| Formula | Space group | Case | Method | Result | measured |
|---|---|---|---|---|---|
| Mg₆CdZnO₈ | P2/m | +1% (010) biaxial strain | PBEsol | V/N 10.0 Å³/atom | - |
| YSc₂InN₄ | Pmmm | - | PBEsol | unit cell dimension a 3.276 Å; unit-cell edge length b 4.671 Å; lattice parameter c 6.467 Å; mass density 5.866 g cm⁻³; nearest-neighbor distance averaged over all atoms 2.293 Å; minimum first-shell distance around N 2.278 Å | - |
| HfNiGe₂Si₂ | F222 | - | PBE | DOS near EF (about ±0.2 eV) 0.568 states/eV per atom | - |
| GeSnO2 | P4mm | - | HSEsol | calculated Eg 1.14 eV | - |
| CoSe | P6₃/mmc | under 4 GPa | vdW-DF-C09 | V/N 14.2 Å³/atom | CoSe (P63/mmc) at ambient pressure: volume 15.12 Å³/atom (diffraction) |
| RbPb₂PBr₂ | P6̄m2 | - | PBE | V/N 33.5 Å³/atom | - |
| orthorhombic RuB₂ | - | uniaxial strain ε = -1% along [001] | r²SCAN | unit cell dimension a 2.877 Å; unit-cell edge length b 4.651 Å; lattice parameter c 3.996 Å; mass density 7.620 g cm⁻³; nearest-neighbor distance averaged over all atoms 1.938 Å; minimum first-shell distance around Ru 2.146 Å | RuB2 (Pmmn): a = 2.866 Å (powder XRD, on the paper's own axes); unstrained RuB2 (Pmmn): density 7.567 g/cm³ (X-ray) |
| CdZn₃Se₂Te₂ | Pm | +1.2% (001) biaxial strain | BLYP+D3 | calculated Eg 0.61 eV | - |
| HfGe3Se6S2 | - | sheet | PBEsol | nearest-neighbor distance averaged over all atoms 2.526 Å; vertical distance between the top and bottom atoms 3.169 Å; unit cell dimension a 7.079 Å; unit-cell edge length b 12.47 Å; mean bond length between the Ge site and its 6 nearest neighbours 2.542 Å | - |
| WMoO4 | P-421m | - | PBE | enthalpy of formation -1.91 eV/atom | - |
| ZrSnPt2S8 | C2/m | - | GFN1-xTB (tight binding) | orientationally averaged effective hole mass (harmonic average) 0.789 m_0; Hill shear modulus 15.68 GPa; Young's modulus (Voigt–Reuss–Hill average) 40.64 GPa; ν (Hill average) 0.296; longitudinal sound speed in the polycrystalline material 2.995 km/s | - |
| Ta2NbN3 | P-6m2 | -1.6% uniaxial strain along [1-100] | PBE | DOS near EF (about ±0.2 eV) 0.051 states/eV per atom; E_strained − E_unstrained 4.821 meV/atom; uniaxial stress σ (positive in tension) -8.883 GPa | - |